Task: estimate the PBEsol result for As substituting for P (6-fold site) in TiCr6P4 [P-6m2] (25% As).
Answer: lattice constant a 7.112 Å, lattice constant c 3.089 Å, mean distance from the doped site to its 6 nearest neighbours 2.413 Å and change in volume per atom 3.179 %

Q: What does PBEsol give for a Pt substitutional on Pd in Co5Pd [P-3m1] (12.5% Pt-doped)?
A: The lattice constant a is 2.533 Å, the lattice constant c is 24.29 Å, the mean distance from the doped site to its 12 nearest neighbours is 2.633 Å and the change in volume per atom is 0.273 %.

Q: What does PBEsol give for Zn substituting for Fe in FeB [Cmcm] (1 in 12)?
A: The lattice constant a is 2.842 Å, the lattice constant b is 7.354 Å, the lattice constant c is 2.984 Å, the mean distance from the doped site to its 7 nearest neighbours is 2.221 Å and the change in volume per atom is 0.915 %.

Task: estimate the r2SCAN result for Si4CGe3 [Pmm2].
Answer: lattice constant a 3.718 Å, lattice constant b 3.720 Å and lattice constant c 21.23 Å

Q: What does r2SCAN+D3(BJ) give for Ga3AlSe2S2 [P3m1]?
A: The lattice constant a is 3.663 Å and the lattice constant c is 15.86 Å.

Q: What does HSE06 give for CsLiMgS2 [I-4m2]?
A: The lattice constant a is 4.193 Å, the lattice constant c is 14.20 Å, the density is 3.036 g/cm³, the mean distance to the nearest neighbour is 2.714 Å and the shortest distance between two atoms is 2.460 Å.

Task: estimate the PBEsol result for Sr2Rh4CuSb3 [C222].
Answer: lattice constant a 6.117 Å, lattice constant b 6.123 Å and lattice constant c 10.89 Å

Q: What does HSE06 give for YScGe2O7 [C2]?
A: The lattice constant a is 6.794 Å, the lattice constant b is 8.860 Å and the lattice constant c is 4.896 Å.

Q: What does r2SCAN give for In substituting for Ga (12-fold site) in Y4PtGa12 [Im-3m] (1 in 24)?
A: The lattice constant a is 8.609 Å, the mean distance from the doped site to its 12 nearest neighbours is 2.992 Å and the change in volume per atom is 1.319 %.

Q: What does r2SCAN give for TiV2Ru [F-43m]?
A: The lattice constant a is 6.046 Å.

Task: estimate the r2SCAN result for a sheet of Mo3S5Te.
Answer: lattice constant a 3.245 Å, lattice constant b 16.77 Å and height between the outermost atoms 3.533 Å

Task: estimate the r2SCAN result for YSc4CuS8 [R3m].
Answer: lattice constant a 7.515 Å and lattice constant c 18.76 Å

Q: What does r2SCAN give for a Si substitutional on In (8-fold site) in Sr3Mg2In9 [C2/m] (1 in every 18 substituted)?
A: The lattice constant a is 15.17 Å, the lattice constant b is 10.99 Å, the lattice constant c is 4.815 Å, the mean distance from the doped site to its 8 nearest neighbours is 3.085 Å and the change in volume per atom is -1.277 %.

Task: estimate the PBEsol result for a Ca substitutional on Ba in Ba2Au4Sn3Sb [C222] (1 in every 6 substituted).
Answer: lattice constant a 6.738 Å, lattice constant b 6.761 Å, lattice constant c 11.18 Å, mean distance from the doped site to its 16 nearest neighbours 3.627 Å and change in volume per atom -0.990 %

Q: What does PBEsol give for an In substitutional on Ta in tantalum tetratelluride (TaTe4) [C2/c] (1 in every 6 substituted)?
A: The lattice constant a is 9.241 Å, the lattice constant b is 9.199 Å, the lattice constant c is 6.943 Å, the mean distance from the doped site to its 8 nearest neighbours is 3.056 Å and the change in volume per atom is 2.577 %.

Task: estimate the r2SCAN result for Ag substituting for Ru in CsCl-type RuSi [Pm-3m] (1 in 16).
Answer: lattice constant a 2.930 Å, mean distance from the doped site to its 8 nearest neighbours 2.601 Å and change in volume per atom 1.662 %

Task: estimate the r2SCAN result for CsH [P63/mmc].
Answer: lattice constant a 4.376 Å and lattice constant c 7.606 Å

Q: What does r2SCAN give for a Cd substitutional on In (site 1 of 2) in CsLaIn2I6 [R3] (25% Cd-doped)?
A: The lattice constant a is 8.678 Å, the lattice constant c is 22.75 Å, the mean distance from the doped site to its 6 nearest neighbours is 3.305 Å and the change in volume per atom is -4.197 %.

Task: estimate the r2SCAN result for A15 Cr3Ir.
Answer: lattice constant a 4.605 Å
In the lab, Cr3Ir (Pm-3n) shows a = 4.678 Å (A15).

Task: estimate the r2SCAN result for Cs4PtO4 [I4/m].
Answer: lattice constant a 8.580 Å, lattice constant c 5.978 Å, density 5.968 g/cm³, mean distance to the nearest neighbour 2.310 Å and shortest distance between two atoms 1.945 Å

Task: estimate the r2SCAN result for MnCo2As2 [P-3m1].
Answer: lattice constant a 3.830 Å, lattice constant c 5.842 Å, density 7.217 g/cm³, mean distance to the nearest neighbour 2.355 Å and mean distance from Mn to its 6 nearest neighbours 2.678 Å

Task: estimate the r2SCAN+D3(BJ) result for TaSe3 [P21/m].
Answer: lattice constant a 9.880 Å, lattice constant b 3.506 Å, lattice constant c 10.48 Å, density 7.975 g/cm³, mean distance to the nearest neighbour 2.620 Å and β of the conventional cell 106.5 °
As measured, TaSe3 (P21/m) has a = 9.834, c = 10.421 Å (single crystal, 295 K, single-crystal X-ray diffraction, on the paper's own axes).

Q: What does r2SCAN give for Ge11Si [P-4m2]?
A: The lattice constant a is 4.001 Å and the lattice constant c is 16.91 Å.

Task: estimate the HSE06+D3 result for AuHS [Aem2].
Answer: lattice constant a 4.838 Å, lattice constant b 7.199 Å, lattice constant c 6.395 Å, density 6.860 g/cm³, mean distance to the nearest neighbour 1.667 Å and mean spacing of the layers 4.838 Å